Q: What does MACE-MPA-0 (machine-learned potential) give for Ru2TiAl (P4/mmm)?
A: The atomic volume is 14.1 A^3/atom.

Task: estimate the PET-MAD-S 1.6 (machine-learned potential) result for AgCuSi (P6_3/mmc).
Answer: atomic volume 14.5 A^3/atom

Q: What does DFT-PBEsol give for L12 Ir3Ta?
A: The unit-cell edge length a is 3.882 angstrom, the density ρ is 21.51 g/cm³ and the average nearest-neighbor distance ⟨dNN⟩ is 2.745 angstrom.
Measurements on Ir3Ta (Pm-3m) find a = 3.889 Å (diffraction) and a density of 20.6 g/cm³ (approximate).

Q: What does PET-OMAD-S (machine-learned potential) give for B2 CaCd (Pm-3m)?
A: The compression modulus is 36 GPa.

Task: estimate the DFT-PBEsol result for C4NbZr3 (Pm-3m) (remark: doubtful).
Answer: density of states N(E) averaged over approximately EF ± 0.4 eV 0.242 states/eV per atom

Q: What does DFT-PBE give for CHfSiV (P4/mmm) (same cell size and shape as HfZrCSi)?
A: The density of states N(E) averaged over approximately EF ± 0.2 eV is 0.774 states/eV per atom, the average band velocity magnitude at EF is 2.388 10⁵ m/s, the spin polarisation of the electronic states near the Fermi level is 62.63 % and the maximum site-projected spin moment is 0.966 Bohr magnetons.

Q: What does DFT-PBEsol give for InS2Tl-II (R-3m)?
A: The softest optical mode frequency at q = 0 (negative if unstable) is 46.76 cm-1, the lattice thermal conductivity at 300 K, averaged over x, y and z is 1.261 W/mK, the in-plane (⊥ c) lattice thermal conductivity at 300 K is 1.361 W/mK and the isotopically pure lattice thermal conductivity κ_pure at 300 K, averaged over x, y and z is 1.262 W/mK.

Task: estimate the DFT-PBEsol result for TiNiSi (F-43m).
Answer: average electron effective mass 0.85 m_0

Task: estimate the PET-OMat-S (machine-learned potential) result for cristobalite-type BO4P (I-4) (at 1.5 GPa).
Answer: atomic volume 10.7 A^3/atom
In the lab, BO4P (I-4) at ambient pressure shows a volume of 10.38 Å³/atom (diffraction).

Q: What does DFT-PBEsol give for Li2O (Fm-3m) (+2% biaxial strain in the (001) plane)?
A: The atomic volume is 8.3 A^3/atom.
In the lab, unstrained Li2O (Fm-3m) shows a volume of 8.23 Å³/atom (diffraction).

Task: estimate the SCAN result for Ru2Si (P-62m).
Answer: density of states N(E) averaged over approximately EF ± 0.2 eV 0.636 states/eV per atom

Task: estimate the PW91 result for Li2CN2 (I4/mmm) (at 3 GPa).
Answer: harmonic average of the effective mass of holes over crystal directions 1.101 m_0

Task: estimate the DFT-PBEsol result for B2 RuTi (Pm-3m).
Answer: atomic volume 14.1 A^3/atom
Experimentally, RuTi (Pm-3m) has a volume of 14.47 Å³/atom (diffraction).

Task: estimate the DFT (LDA) result for rock-salt InN (Fm-3m).
Answer: atomic volume 12.4 A^3/atom
In the lab, InN (P63mc) shows a volume of 15.39 Å³/atom (diffraction).

Q: What does DFT-PBEsol give for α-Ta ((001) biaxial strain, ε = +0.5%)?
A: The density of states N(E) averaged over approximately EF ± 0.2 eV is 1.311 states/eV per atom, the average band velocity magnitude at EF is 6.111 10⁵ m/s, the ħω_p (directional average) is 9.054 eV, the in-plane Drude plasma frequency is 9.015 eV, the ħω_p,c is 9.133 eV and the ρ0λ averaged over transport directions is 4.153 10⁻¹⁶ Ω m².
In experiments on unstrained Ta (Im-3m), the plasma energy is 7.2 eV (295 K, Drude fit) and the plasma energy is 6.2 eV.

Q: What does PET-OMat-S (machine-learned potential) give for tetragonal BaNi2As2 (I4/mmm) (remark: without LO-TO splitting)?
A: The ω_max(Γ) is 230 cm-1.
Experimentally, BaNi2As2 (I4/mmm) has a highest zone-centre phonon of 235.2 cm⁻¹ (tetragonal ThCr2Si2-type, single crystal, 300 K, polarised Raman scattering).

Q: What does DFT-PBEsol give for AlB2-type B2V (ε_[11-20] = +0.75%, uniaxial)?
A: The unit-cell edge length a is 2.984 angstrom, the cell parameter along the c axis is 2.983 angstrom, the density ρ is 5.216 g/cm³, the average nearest-neighbor distance ⟨dNN⟩ is 1.906 angstrom, the shortest center-to-vertex distance in the V coordination polyhedron is 2.275 angstrom and the longest V bond length in the first coordination shell is 2.285 angstrom.
In the lab, unstrained B2V (AlB2 type, P6/mmm) shows a = 3.001, c = 3.061 Å. In the lab, unstrained B2V (P6/mmm) shows a density of 5 g/cm³ (specific gravity).

Task: estimate the DFT-PBEsol result for BGa3P4 (P-43m).
Answer: hardness (Vickers, empirical estimate) 9.775 GPa, vL (polycrystal) 6.781 km/s, speed of sound (shear waves, polycrystal) 4.003 km/s and elastic Debye temperature θD 507.0 K

Task: estimate the PET-OMAD-S (machine-learned potential) result for AlAs4In3 (P-4m2).
Answer: atomic volume 26.8 A^3/atom

Q: What does Stillinger-Weber (force field) give for zinc-blende CdSe (F-43m) (+1.6% biaxial strain in the (001) plane, other dimensions held)?
A: The energy difference ΔE with respect to the unstrained lattice is 5.349 meV per atom and the avg. in-plane stress (+ = tension) is 1.878 GPa.

Q: What does PET-OMAD-S (machine-learned potential) give for Al3Rh2Ru (P-3m1)?
A: The speed of sound (shear waves, polycrystal) is 3.688 km/s and the elastic Debye temperature θD is 518.1 K.

Task: estimate the AM05 result for hexagonal diamond Si (P6_3/mmc).
Answer: theoretical direct band gap 1.001 eV
In experiments on Si (Fd-3m), the smallest direct gap is 3.4 eV (300 K).

Q: What does rev-vdW-DF2 give for B2AsSb (P-4m2)?
A: The atomic volume is 16.0 A^3/atom.

Task: estimate the PET-OMAD-S (machine-learned potential) result for α-GeTe ((0001) biaxial strain, ε = +2.4%).
Answer: atomic volume 26.5 A^3/atom
As measured, unstrained GeTe (Fm-3m) has a volume of 27.16 Å³/atom (diffraction).